Benchmark for NiC2N4H2 (Pnnm)

Volume
- calculated, r2SCAN+rVV10: 9.79 Å³/atom
- calculated, r2SCAN meta-GGA: 10.07 Å³/atom
- lab: 10.16 Å³/atom (293 K, diffraction)